When HfSnO$_4$ in Cmmm, #65 (-2.25% equibiaxial strain in (001)) is calculated with GLLB-SC, the calculated E$_g$ (direct) is 5.144 eV.
When SnGeSeTe in Pm, #6 (under uniaxial strain of -0.8% in the [010] direction) is calculated with GLLB-SC, the calculated bandgap is 0.60 eV.
We ran DFT-PBEsol on CdZnO2 in P3m1 (at 20 GPa) (remark: doubtful) and found that its lattice parameter c is 16.81 angstrom.
We ran EAM (force field) on PdAg$_3$ in P$\bar{6}$m2, #187 and found that its elastic tensor component C$_{44}$ is 26.19 GPa, its Poisson's ratio ν$_H$ in the Hill approximation is 0.359, its longitudinal wave speed c$_L$ in a polycrystal is 3.837 km/s, its polycrystalline transverse sound velocity is 1.798 km/s and its Debye temperature (elastic) is 236.7 K.
We ran DFT-PBE on LiCa$_4$GaAs$_4$ in Cm, #8 (under uniaxial strain of +1.6% in the [001] direction) and found that its unit-cell edge length a is 15.95 angstrom, its lattice parameter b is 4.227 angstrom, its lattice parameter c is 7.342 angstrom, its crystallographic density D$_x$ is 3.601 g/cm^3, its mean NN distance is 2.686 angstrom and its shortest As nearest-neighbour distance is 2.473 angstrom.
When SnSi3C2Ge2 in P3m1 is calculated with DFT-PBE, the ΔE$_f$ is 0.38 eV/atom.
When Hf$_2$RuNi in P4/mmm, #123 (+1% equibiaxial strain in (001)) is calculated with DFT-PBEsol, the ε$_⊥$ (normal to the (001) plane) is -1.065 %.
When magnesium germanium nitride in P3m1, #156 (-2.25% (0001) biaxial strain, out-of-plane dimension fixed) is calculated with DFT-PBEsol, the calculated bandgap is 0.39 eV. Experimentally, MgGeN2 (Pna21) has a band gap of 4.28 eV (film, optical transmittance).
We ran rev-vdW-DF2 on ScGe$_2$InTe$_5$ in P3m1, #156 and found that its crystallographic density D$_x$ is 5.998 g/cm^3, its mean NN distance is 2.914 angstrom, its unit-cell edge length a is 4.210 angstrom, its lattice parameter c is 17.01 angstrom and its average nearest-neighbor distance at the 6-coordinate In site is 3.041 angstrom.
When MnPd2Cu in Fm-3m is calculated with MACE-MPA-0 (machine-learned potential), the atomic volume is 14.3 Å³ per atom.
We ran DFT-PBEsol on MoFeNi2P2 in Amm2 and found that its longest center-to-vertex distance in the Fe coordination polyhedron is 2.721 angstrom.
When SnSSe in P2/m is calculated with PBE+D3(BJ), the unit-cell edge length a is 5.929 angstrom, the lattice parameter b is 3.757 angstrom, the lattice parameter c is 6.491 angstrom, the crystallographic density D$_x$ is 5.277 g/cm^3, the mean NN distance is 2.638 angstrom and the conventional unit cell angle β is 90.62 °.
We ran PET-OMat-S (machine-learned potential) on AgAlSb$_4$O$_{12}$ in P2/m, #10 (shear strain of +4.5% between the [100] and [010] directions) and found that its E(ε) − E(0) is 2.805 meV atom⁻¹ and its shearing stress (τ) is 1.560 GPa.
We ran SevenNet-0+D3(BJ) (machine-learned potential) on MgZn$_2$O$_3$ in P6$_3$mc, #186 and found that its atomic volume is 12.1 Å³ per atom.
When a sheet of GeS is calculated with DFT-PBE, the calculated E$_g$ (direct) is 1.918 eV.
When nickel monosilicide in Pmmn, #59 (under uniaxial strain of +1.2% in the [010] direction) is calculated with DFT-PBEsol, the longest center-to-vertex distance in the Ni coordination polyhedron is 2.649 angstrom and the mean lateral strain ε$_{lat}$ is -0.613 %.
When ZrSiO4 in Pmc21 is calculated with DFT-PBEsol, the ΔE$_f$ is -3.08 eV/atom. As measured, ZrSiO4 (phase not stated) has a formation enthalpy of -484 kcal/mol, or -3.5 eV/atom (298 K).
When TiPdSi$_2$ in Pmn2$_1$, #31 is calculated with MACE-MPA-0 (machine-learned potential), the ΔE$_f$ is -0.52 eV/atom.
When Ti$_3$HfCN$_3$ in R3m, #160 (+1.5% equibiaxial strain in (0001)) is calculated with PET-OMAD-S (machine-learned potential), the atomic volume is 10.2 Å³ per atom.
When NaAlTe$_2$ in I4/mcm, #140 (under uniaxial strain of +3% in the [100] direction) is calculated with DFT-PBE, the harmonic mean of the directional hole effective masses is 0.740 mₑ, the E(ε) − E(0) is -0.149 meV atom⁻¹ and the applied uniaxial stress (σ > 0 for tension) is -0.027 GPa.
We ran PET-MAD-S 1.6 (machine-learned potential) on Li$_5$NaCl$_6$ in C2/m, #12 and found that its wavenumber of the lowest-lying optical phonon at the Brillouin zone centre (negative if imaginary) is 84.48 cm^-1.
We ran DFT-PBEsol on 4H-silicon carbide (uniaxial ε_[0001] = -3%, ε$_⊥$ = 0) and found that its static relative permittivity is 10.4. In experiments on unstrained SiC (4H, P63mc), the static permittivity is 9.66 (300 K).
We ran DFT-r2SCAN on AgCuSe in Cmcm (+1.8% shear strain between [001] and [100]) and found that its mean NN distance is 2.440 angstrom, its shortest Se nearest-neighbour distance is 2.380 angstrom and its longest center-to-vertex distance in the Se coordination polyhedron is 2.559 angstrom.
We ran DFT (LDA) on TiVCo$_2$Si$_2$ in P2$_1$/m, #11 (+2% equibiaxial strain in (001)) and found that its atomic volume is 12.2 Å³ per atom.